First-principles data

Compound; Space group; Case; Theory; Remark; Bulk elastic modulus [GPa]; measured
BaB₆; #221; -; DFT-PBE; -; 145; -
Sn₃WTe₈; #187; using the WMo₃Te₈ cell parameters; rVV10; doubtful: differences from other cells or methods may come from unequal k-meshes, smearings or other settings; 68; -
Ti₂ScLuO₇; #15; -; SevenNet-l3i5 (machine-learned potential); -; 132; -
PdTiSi₂; #31; -; PET-MAD-S 1.6 (machine-learned potential); -; 139; -
Hf4ZrN5; R-3m; -; PET-MAD-S 1.6 (machine-learned potential); -; 224; -
PbSi₂N₄; #11; -; PET-OMAD-S (machine-learned potential); -; 170; -
AuLi₃; #225; -; PW91; -; 35; -
GeSi₂N₄; #6; -; DFT-PBEsol; -; 221; -
CaTiO3; Pm-3m; on the lattice of SrTiO3; MACE-MPA-0 (machine-learned potential); -; 152; CaTiO3 (orthorhombic perovskite, Pnma): bulk modulus = 181 GPa (300 K, high-pressure XRD equation of state)
Au₂Se₃; #43; -; MACE-MPA-0 (machine-learned potential); -; 32; -
orthorhombic InS; -; -; DFT (LDA); -; 39; -
PbVCs₂Cl₆; #225; using the Cs₂VPbBr₆ cell parameters; PET-OMat-S (machine-learned potential); -; 12; -